First-principles data

| crystal | symmetry | system | theory | remark | result | experimental value |
|---|---|---|---|---|---|---|
| HfMoN2 | P-3m1 | -3% biaxial strain in the (10-10) plane | PBE | doubtful | mean Fermi velocity 3.347 10⁵ m/s | - |
| CoAg | R-3m | spins ferromagnetic | r²SCAN | - | density of states within about 0.4 eV of the Fermi level 0.602 states/eV per atom; spin polarisation near the Fermi level -58.80 %; largest spin moment on one atom 1.982 μB | - |
| ErHgSn | F-43m | - | r²SCAN | - | density of states within about 0.2 eV of the Fermi level 2.804 states/eV per atom; mean Fermi velocity 1.269 10⁵ m/s; spin polarisation near the Fermi level -81.06 %; largest spin moment on one atom 2.576 μB | - |
| In6WO12 | R-3 | +2% uniaxial strain along [11-20] | CHGNet 0.3.0 (machine-learned potential) | - | energy relative to the unstrained cell 1.487 meV/atom; uniaxial stress, positive in tension 1.928 GPa | - |
| aluminium oxide | R3m | +1.5% uniaxial strain along [11-20] | PET-MAD-S 1.6 (machine-learned potential) | - | energy relative to the unstrained cell 1.456 meV/atom; uniaxial stress, positive in tension 3.506 GPa | - |
| zinc-blende CuCl | F-43m | - | GW (G0W0@PBEsol) | - | theoretical band gap 1.4 eV | band gap 3.4 eV |
| C14 ScFe2 | P63/mmc | spins alternating (11-20) planes | PBEsol | doubtful | largest spin moment on one atom 1.352 μB; energy relative to the ferromagnetic start 78.42 meV per Fe atom | - |
| delta-molybdenum mononitride | P6$_{3}$mc | - | r²SCAN+D3(BJ)-ATM | doubtful: the average over energy may be far from the value at the Fermi level itself, and can even change the other way | density of states within about 0.4 eV of the Fermi level 0.364 states/eV per atom | - |
| hcp elemental silver | P6$_{3}$/mmc | -2% biaxial strain in the (0001) plane | EAM (force field) | - | lowest optical phonon at the zone centre (negative if imaginary) 65.76 cm⁻¹ | - |
| GeZnTe$_{2}$ | I4/mcm | - | PBE | - | density of states within about 0.2 eV of the Fermi level 0.402 states/eV per atom | - |
| Fe$_{2}$Co$_{2}$N | P4/mmm | at 5 GPa | SevenNet-l3i5 (machine-learned potential) | - | volume 10 Å³ per atom | - |
| GaBP$_{2}$ | R3m | -0.8% biaxial strain in the (0001) plane | PBE | - | strain normal to the (0001) plane 0.266 % | - |
| Sr$_{2}$PdO$_{3}$ | Immm | -1.5% biaxial strain in the (100) plane | r²SCAN | without LO-TO splitting | highest zone-center phonon frequency 692 cm⁻¹ | - |
| rutile hafnium dioxide | - | - | HSE06 | - | theoretical smallest direct gap 5.523 eV | HfO2 (phase not stated): smallest direct gap 5.9 eV |
| Tl$_{3}$V$_{5}$O$_{14}$ | P31m | - | PBE+U | - | formation energy -2.1 eV per atom | - |
| HfSi2O6 | C222 | - | PBEsol | - | density 3.587 g/cm³; mean distance to the nearest neighbour 1.657 Å; lattice constant a 5.188 Å; lattice constant b 9.853 Å; lattice constant c 5.990 Å; mean distance from the Hf site to its 4 nearest neighbours 1.935 Å | - |
| Hf$_{3}$CN$_{2}$ | P2/m | +2% biaxial strain in the (100) plane | PBEsol | - | density of states within about 0.4 eV of the Fermi level 0.261 states/eV per atom; energy relative to the unstrained cell 16.27 meV/atom; mean in-plane stress, positive in tension 10.92 GPa | - |
| ZrPtS2Se2 | P3m1 | +1.5% shear strain between [0001] and [1-100] | HSE06 | - | theoretical smallest direct gap 1.186 eV | - |
| zinc silicon nitride | P-6m2 | - | PBEsol | - | volume 10 Å³ per atom | - |
| Ge$_{3}$Si | R3m | - | PW91 | without LO-TO splitting | highest zone-center phonon frequency 381 cm⁻¹ | - |
| MgCdHf$_{2}$O$_{6}$ | Pmn2$_{1}$ | - | PBEsol | - | density 8.379 g/cm³; mean distance to the nearest neighbour 2.082 Å; lattice constant a 7.831 Å; lattice constant b 5.564 Å; lattice constant c 5.365 Å; mean distance from the Hf site to its 6 nearest neighbours 2.075 Å | - |
| BiGaO$_{3}$ | C2/m | - | HSE06@PBE | - | theoretical band gap 3.1 eV | - |
| Ge$_{9}$Si | I-4m2 | - | LDA | without LO-TO splitting | highest zone-center phonon frequency 394 cm⁻¹ | - |
| GeSi$_{3}$O$_{8}$ | Pmmm | at 15 GPa | PBEsol | - | hole mass (harmonic mean over directions) 1.181 m_e | - |